Computed values

Compound, Symmetry, experiment, Method, Remark, Result
Bi8 Nb1 O28 Ta3 Y4, "P2/m, monoclinic", -, r²SCANh, -, calculated least direct gap 2.95 eV; calculated band gap with spin-orbit coupling 2.31 eV; density 8.39 g/cm³; energy above competing phases 62 meV/atom
Ca1 O5 Si2, "P1̄, triclinic", -, HSE06, -, calculated least direct gap 7.27 eV
triclinic NdBO₃, -, -, HSE06, 4f levels left out, calculated least direct gap 6.91 eV
strontium cadmium phosphide (Sr₂CdP₂), "Cmc2₁, orthorhombic", -, HSE06, -, calculated least direct gap 1.66 eV
Al1 Na1 P2 S6, "Fdd2, orthorhombic", -, HSE06, -, calculated least direct gap 3.80 eV
Ca3 N1 Sb1, "Pm3̄m, cubic", -, r2SCAN, -, calculated least direct gap 0.74 eV
Ag1 As1 S1, "Pnma, orthorhombic", -, r²SCAN+rVV10, -, calculated least direct gap 0.24 eV
rubidium dysprosium mercury telluride (RbDyHgTe₃), "Cmcm, orthorhombic", -, HSE06, 4f levels left out, calculated least direct gap 1.64 eV; calculated band gap with spin-orbit coupling 1.42 eV
Bi6 Ca1 O20 P4, "P1̄, triclinic", -, HSE06, -, calculated least direct gap 4.98 eV; calculated band gap with spin-orbit coupling 4.40 eV
Cu2 Li1 P1 Se4, "I4̄2m, tetragonal", -, HSE06, -, calculated least direct gap 1.91 eV
barium indium oxide (Ba₃In₂O₆), "I4/mmm, tetragonal", -, HSE06, -, calculated least direct gap 2.89 eV; density 6.44 g/cm³; energy above competing phases -7 meV/atom
magnesium tin oxide (Mg₂Sn₃O₈), "P6₃mc, hexagonal", -, HSE06, -, calculated least direct gap 3.96 eV; calculated band gap with spin-orbit coupling 3.96 eV
zinc-blende BePo, "F4̄3m, cubic", -, HSE06, -, calculated least direct gap 2.44 eV
Cu2 Se3 Sn1 Te1 Zn1, "P1, triclinic", -, HSE06, -, calculated least direct gap 0.75 eV; calculated band gap with spin-orbit coupling 0.63 eV
calcium copper hafnium sulfide (Ca₂Cu₂HfS₅), "C2/m, monoclinic", -, HSE06, -, calculated least direct gap 1.26 eV
zinc beryllium oxide (ZnBeO₂), "I4̄2d, tetragonal", -, HSE06, -, calculated least direct gap 4.63 eV
Mg4ZnO5, I4/m, -, HSE06, -, calculated least direct gap 5.80 eV
cubic PbTiO₃, -, PbTiO3 (P4mm): density = 7.9 g/cm³ (single crystal), B3LYP, -, calculated least direct gap 3.16 eV; density 8.10 g/cm³; energy above competing phases 85 meV/atom
As1 Rh1 Se1, "P2₁3, cubic", "As1 Rh1 Se1 (pyrite-type derivative): density = 8.16 g/cm³ (298 K, X-ray density)", r²SCANh, -, calculated least direct gap 2.01 eV; calculated band gap with spin-orbit coupling 1.56 eV; density 8.11 g/cm³; energy above competing phases 10 meV/atom
iron oxide (FeO), "C2/c, monoclinic", -, r²SCAN+U, -, calculated least direct gap 1.80 eV
NaZnAs, P4/nmm, -, HSE06, -, calculated least direct gap 1.30 eV
Cs1 O3 P1, "Pnma, orthorhombic", -, HSE06, -, calculated least direct gap 6.71 eV
ordered Hg₀.₂₅Cd₀.₇₅Te, "I4̄2m, tetragonal", "Hg0.25Cd0.75Te (alloy, F-43m): optical gap = 1.03 eV (film, electrodeposited, annealed at 300 C, optical absorption), optical gap = 1.15 eV (film, electrodeposited as x = 0.72, annealed at 300 C with Hg loss, optical absorption)", HSE06+D3, -, calculated least direct gap 1.26 eV; calculated band gap with spin-orbit coupling 0.96 eV; density 6.50 g/cm³; energy above competing phases 5 meV/atom
bismuth indium oxide (BiInO₄), "P2/c, monoclinic", -, HSE06, -, calculated least direct gap 1.11 eV
Ag1 As1 In2 Se2, "I4̄m2, tetragonal", -, HSE06, -, calculated least direct gap 0.54 eV; calculated band gap with spin-orbit coupling 0.45 eV; density 5.57 g/cm³; energy above competing phases 10 meV/atom
La3InTe6, Pnnm, -, HSE06, -, calculated least direct gap 0.84 eV; calculated band gap with spin-orbit coupling 0.59 eV
potassium aluminum selenide (K₃AlSe₃), "P2₁/c, monoclinic", -, HSE06, -, calculated least direct gap 3.58 eV; calculated band gap with spin-orbit coupling 3.39 eV
Ga2AlN3, Cmc21, "Ga2AlN3 (alloy, P63mc): band gap = 4.09 eV (film, photoluminescence peak)", HSE06, -, calculated least direct gap 4.02 eV; calculated band gap with spin-orbit coupling 4.02 eV; density 5.23 g/cm³; energy above competing phases 2 meV/atom
rutile-type ZrO₂, -, "ZrO2 (monoclinic, P21/c): smallest direct gap = 5.3 eV (electron energy loss spectroscopy); ZrO2 (α, P21/c): density = 5.68 g/cm³", HSE06, -, calculated least direct gap 5.28 eV; density 5.35 g/cm³; energy above competing phases 51 meV/atom
La3GaO6, Cmc21, -, HSE06, -, calculated least direct gap 5.62 eV; calculated band gap with spin-orbit coupling 5.47 eV
actinium uranium oxide (Ac₃UO₇), "Cmcm, orthorhombic", -, HSE06, -, calculated least direct gap 3.75 eV; density 8.92 g/cm³; energy above competing phases -65 meV/atom
strontium hafnium nitride (SrHf₄N₆), "Cmcm, orthorhombic", -, HSE06, -, calculated least direct gap 1.39 eV; calculated band gap with spin-orbit coupling 1.39 eV